Simulation summary

PBE0-1/3 predicts that Pd replacing Ca (Pd_Ca) in cubic calcium metasilicate perovskite (#221) (with 25% palladium) (remark: doubtful: the cells may differ in a second way, such as a distortion that only some of them made, so their differences needn't come from the stated change) has a calculated largest energy gap near the Fermi level of 4.461 eV and a calculated electronic gap between occupied and empty levels of 4.461 eV.
HSE06 gives Au replacing Cd (Au_Cd) in CdZn3STe3 (#6) (1 out of 4) a calculated largest energy gap near the Fermi level of 1.715 eV and a calculated electronic gap between occupied and empty levels of 0.000 eV.
HSE06 gives tungsten oxytetrachloride (#79) a calculated largest energy gap near the Fermi level of 2.903 eV and a calculated electronic gap between occupied and empty levels of 2.903 eV.
HSE06 gives a neutral missing Zn atom (v_Zn) (site 2 of 2) in CdZn3Se2Te2 (#38) (supercell of 32 atoms) a calculated largest energy gap near the Fermi level of 1.617 eV and a calculated electronic gap between occupied and empty levels of 0.000 eV.
r2SCAN+rVV10 gives Ba2MgF6 (#164) a calculated largest energy gap near the Fermi level of 8.220 eV and a calculated electronic gap between occupied and empty levels of 8.220 eV.
HSE06 predicts that Al replacing Zn (Al_Zn) (site 1 of 3) in Hg2Zn5Te7 (#119) (1 out of 10) has a calculated largest energy gap near the Fermi level of 0.789 eV and a calculated electronic gap between occupied and empty levels of 0.000 eV.
r2SCAN+D3(BJ)-ATM gives Ta replacing Nb (Ta_Nb) in ilmenite-type lithium niobate (#148) (1 out of 8) a calculated largest energy gap near the Fermi level of 4.431 eV and a calculated electronic gap between occupied and empty levels of 4.431 eV. In experiments on undoped LiNbO3 (R3c), the optical gap is 3.83 eV (optical absorption).
EV93 gives Y replacing vanadium (Y_V) in palmierite-type barium orthovanadate (1 out of 4) a calculated largest energy gap near the Fermi level of 3.365 eV and a calculated electronic gap between occupied and empty levels of 3.365 eV. When undoped Ba3V2O8 (R-3m) is measured, the optical gap is 3.57 eV (powder, diffuse reflectance edge).
LAK gives PbBAsO5 (#144) a calculated largest energy gap near the Fermi level of 4.405 eV and a calculated electronic gap between occupied and empty levels of 4.405 eV.
DSH predicts that Ge replacing Mo (Ge_Mo) in alpha-molybdenum trioxide (with 12.5% germanium) has a calculated largest energy gap near the Fermi level of 3.487 eV, a calculated electronic gap between occupied and empty levels of 3.487 eV, a net spin magnetization integrated over the cell of 2 μ_B and a largest local spin magnetic moment μ_spin of 0.893 μ_B. When undoped MoO3 (Pnma) is measured, the band gap is 2.8 eV (powder, diffuse reflectance).
DD-PBE0 gives a neutral missing S atom (v_S) (site 6 of 6) in CdHg3Zn2S6 (#156) (supercell of 36 atoms) (remark: doubtful) a calculated largest energy gap near the Fermi level of 0.825 eV and a calculated electronic gap between occupied and empty levels of 0.825 eV.
HSE06 predicts that Y substituting for Ti in anatase TiO2 (I41/amd) (1 in 18) has a calculated largest energy gap near the Fermi level of 2.757 eV, a calculated electronic gap between occupied and empty levels of 0.662 eV, a net spin magnetization integrated over the cell of 1 μ_B and a largest local spin magnetic moment μ_spin of 0.233 μ_B. Measurements on undoped TiO2 (anatase, I41/amd) find a band gap of 3.2 eV (bulk value).
HSE06 gives Pd substituting for In in CdIn2O4 (I41/amd) (1 in 8) a calculated largest energy gap near the Fermi level of 2.138 eV and a calculated electronic gap between occupied and empty levels of 0.000 eV.
DD-PBE0 gives a neutral Cu-on-In antisite in Cu2InAlO4 (Pmma) (32-atom cell) (remark: doubtful) a calculated largest energy gap near the Fermi level of 1.510 eV, a net spin magnetization integrated over the cell of 0.500 μ_B and a largest local spin magnetic moment μ_spin of 0.712 μ_B.
r2SCAN gives a neutral Se vacancy in Ga2SSe2 (Imm2) (45-atom cell) a calculated largest energy gap near the Fermi level of 1.840 eV and a calculated electronic gap between occupied and empty levels of 1.840 eV.
HISS gives zinc-blende ZnSe a calculated largest energy gap near the Fermi level of 2.865 eV and a calculated electronic gap between occupied and empty levels of 2.865 eV. When it is measured, the band gap is 2.8 eV (cubic).
r2SCAN+D3(BJ) predicts that a neutral missing S atom (v_S) (site 1 of 2) in ZrS2I2 (#2) (supercell of 30 atoms) has a calculated largest energy gap near the Fermi level of 1.494 eV and a calculated electronic gap between occupied and empty levels of 1.494 eV.
r2SCAN+rVV10 predicts that ZrMoO4 (#141) has a calculated largest energy gap near the Fermi level of 1.696 eV and a calculated electronic gap between occupied and empty levels of 1.696 eV.
PBEsol gives LiNbO3-type ZnTiO3 (R3c) a calculated largest energy gap near the Fermi level of 2.841 eV and a calculated electronic gap between occupied and empty levels of 2.841 eV. In the lab, ZnTiO3 (R-3) shows a band gap of 3.1 eV.
B1WC predicts that V substituting for Hf in HfO2 (P42/nmc) (12.5% V) has a calculated largest energy gap near the Fermi level of 2.238 eV, a calculated electronic gap between occupied and empty levels of 2.238 eV, a net spin magnetization integrated over the cell of 1 μ_B and a largest local spin magnetic moment μ_spin of 0.957 μ_B. When undoped HfO2 (phase not stated) is measured, the band gap is 5.8 eV (approximate).
HSE06 predicts that a neutral Al vacancy (site 3 of 3) in InGa3Al3Sb7 (P1) (28-atom cell) has a calculated largest energy gap near the Fermi level of 0.354 eV and a calculated electronic gap between occupied and empty levels of 0.000 eV.
B3PW91 predicts that LiBC2O4F2 (#63) has a calculated largest energy gap near the Fermi level of 5.982 eV and a calculated electronic gap between occupied and empty levels of 5.982 eV.
HISS gives a neutral S interstitial (S_i) in InGa3S4 (#160) (supercell of 32 atoms) a calculated largest energy gap near the Fermi level of 2.221 eV and a calculated electronic gap between occupied and empty levels of 2.221 eV.
HSE06 predicts that As replacing Se (As_Se) in MgCd3Se4 (#215) (1 out of 16) has a calculated largest energy gap near the Fermi level of 1.622 eV and a calculated electronic gap between occupied and empty levels of 0.000 eV.
PBEsol gives double perovskite Ba2CdWO6 a calculated largest energy gap near the Fermi level of 3.038 eV and a calculated electronic gap between occupied and empty levels of 3.038 eV.
HSE06 predicts that P substituting for O (site 5 of 5) in Lu2Si2O7 (P21/m) (1 in 28) has a calculated largest energy gap near the Fermi level of 2.005 eV, a calculated electronic gap between occupied and empty levels of 1.790 eV, a net spin magnetization integrated over the cell of 1 μ_B and a largest local spin magnetic moment μ_spin of 0.356 μ_B. In the lab, undoped Lu2Si2O7 (C2/m) shows an optical gap of 7.15 eV (10 K, exciton peak in synchrotron VUV luminescence excitation).
HISS gives KCuS (#194) a calculated largest energy gap near the Fermi level of 2.165 eV and a calculated electronic gap between occupied and empty levels of 2.165 eV.
PBEsol gives As replacing Se (As_Se) in RbNa2TaSe4 (#121) (1 out of 16) a calculated largest energy gap near the Fermi level of 1.437 eV and a calculated electronic gap between occupied and empty levels of 0.099 eV.
PBEsol predicts that Li replacing Pt (Li_Pt) in K3PtH5 (#127) (1 out of 4) has a calculated largest energy gap near the Fermi level of 2.009 eV and a calculated electronic gap between occupied and empty levels of 0.433 eV.
HSE06 predicts that Sb replacing Te (Sb_Te) (site 1 of 3) in CdZn4Se2Te3 (#8) (with 8.33% antimony) has a calculated largest energy gap near the Fermi level of 1.342 eV and a calculated electronic gap between occupied and empty levels of 0.000 eV.
r2SCAN gives Ba3Ti2MnO9 (P-3m1) a calculated largest energy gap near the Fermi level of 1.873 eV and a calculated electronic gap between occupied and empty levels of 1.873 eV.
r2SCAN gives a neutral Ag-on-W antisite (4-fold site) in YAgW2O8 (C2/m) (24-atom cell) a calculated largest energy gap near the Fermi level of 2.034 eV and a calculated electronic gap between occupied and empty levels of 0.000 eV.